{"compound": "LiIn2GaI4", "space_group": "P2/m", "method": "PBEsol", "volume [Å³/atom]": 34}
{"compound": "Al4SbSe3", "space_group": "I4/mmm", "method": "PBEsol", "volume [Å³/atom]": 20}
{"compound": "BaAgGa2", "space_group": "Cmcm", "method": "r2SCAN", "volume [Å³/atom]": 25}
{"compound": "In5Ga2Sb7", "space_group": "R3m", "method": "r2SCAN", "volume [Å³/atom]": 33}
{"compound": "RuCu3Ga5", "space_group": "I-4m2", "system": "under an applied pressure of 5 GPa", "method": "r2SCAN", "volume [Å³/atom]": 15}
{"compound": "Co3RuPtNi3", "space_group": "Fmmm", "method": "PBEsol", "volume [Å³/atom]": 11}
{"compound": "α-lead(IV) oxide", "system": "-1.6% uniaxial deformation along [100]", "method": "LDA", "remark": "doubtful: it relaxed to a cell whose proportions differ from the given one's by over 8%", "volume [Å³/atom]": 13, "experiment": "unstrained PbO2 (Pbcn): volume = 13.49 Å³/atom (diffraction)"}
{"compound": "C8H8BrNO2", "space_group": "P21", "method": "rVV10", "volume [Å³/atom]": 10, "experiment": "volume = 10.97 Å³/atom (296 K, diffraction)"}